formula  symmetry  case  method  remark  result  measured
Mg2Zn5Te7  Imm2  Al substituting for Zn (site 2 of 3), 1 in 10  DFT-PBEsol  -  computed maximum gap around the Fermi energy 1.329 eV; computed energy separation between the highest filled and lowest empty states 0.000 eV  -
ZnHgC4N4Se4  P1, #1  neutral nitrogen vacancy, 28-atom simulation cell  DD-RSH-CAM  -  computed maximum gap around the Fermi energy 3.281 eV; computed energy separation between the highest filled and lowest empty states 3.281 eV; net spin magnetization integrated over the cell 1 μB; maximum local spin moment 0.480 μB  -
GaAl6P4As3  Imm2  neutral As-on-Al antisite (next to 1 As and 3 P), 28-atom cell  GW (G0W0@r²SCAN)  -  computed maximum gap around the Fermi energy 0.555 eV; computed energy separation between the highest filled and lowest empty states 0.555 eV  -
Al5InAs3Sb3  P3m1, #156  -  DFT-HSE06  -  computed maximum gap around the Fermi energy 1.002 eV; computed energy separation between the highest filled and lowest empty states 1.002 eV  -
Y3Sc2InN6  P4mm  neutral Sc-on-Y antisite (site 1 of 3), 48-atom cell  RS-DDH  -  computed maximum gap around the Fermi energy 1.078 eV; computed energy separation between the highest filled and lowest empty states 1.078 eV  -
Zn2MgS3  P31m, #157  bromine substituting for sulfur (next to 4 Zn), 1 in every 18 substituted  DFT-PBEsol  -  computed maximum gap around the Fermi energy 2.301 eV; computed energy separation between the highest filled and lowest empty states 0.000 eV  -
Tl2Pb2Se3  P-1  Sb substituting for Pb, 1 in 8  DFT-HSE06  -  computed maximum gap around the Fermi energy 0.311 eV; computed energy separation between the highest filled and lowest empty states 0.000 eV  -
Sr2InNbO6  P21/c  Zr substituting for Nb, 1 in 4  DFT-HSE06  -  computed maximum gap around the Fermi energy 4.932 eV; computed energy separation between the highest filled and lowest empty states 0.000 eV; net spin magnetization integrated over the cell 1 μB; maximum local spin moment 0.135 μB  -
VMgO3  Cmcm, #63  gold substituting for magnesium, 1 in every 6 substituted  PBE0  -  computed maximum gap around the Fermi energy 3.369 eV; computed energy separation between the highest filled and lowest empty states 3.369 eV; net spin magnetization integrated over the cell 5 μB; maximum local spin moment 0.789 μB  -
MnMgLi2F6  R3, #146  -  LMBJ  -  computed maximum gap around the Fermi energy 6.630 eV; computed energy separation between the highest filled and lowest empty states 6.630 eV  -
Al3Ga2PAs4  R3m, #160  -  WC  -  computed maximum gap around the Fermi energy 1.079 eV; computed energy separation between the highest filled and lowest empty states 1.079 eV  -
Al3GaInP5  Cm, #8  neutral phosphorus vacancy (site 2 of 5), 30-atom simulation cell  DFT-r2SCAN  -  computed maximum gap around the Fermi energy 0.531 eV; computed energy separation between the highest filled and lowest empty states 0.000 eV  -
LiCa4B3N6  Im-3m  neutral B vacancy, 28-atom cell  DFT-HSE06  -  computed maximum gap around the Fermi energy 1.656 eV; computed energy separation between the highest filled and lowest empty states 0.963 eV; net spin magnetization integrated over the cell 1 μB; maximum local spin moment 0.297 μB  -
CuI2O6  P21/m  -  HSE06+D3(BJ)  doubtful  computed maximum gap around the Fermi energy 3.473 eV  -
Ga2NP  Cm  Cd substituting for Ga (site 1 of 6), 1 in 12  DFT-HSE06  -  computed maximum gap around the Fermi energy 0.413 eV; computed energy separation between the highest filled and lowest empty states 0.000 eV  -
In2BaO4  I41/amd, #141  -  DD-r²SCANH  -  computed maximum gap around the Fermi energy 3.885 eV; computed energy separation between the highest filled and lowest empty states 3.885 eV  In2BaO4 (monoclinic, P21/c): band gap = 2.8 eV (powder, diffuse reflectance)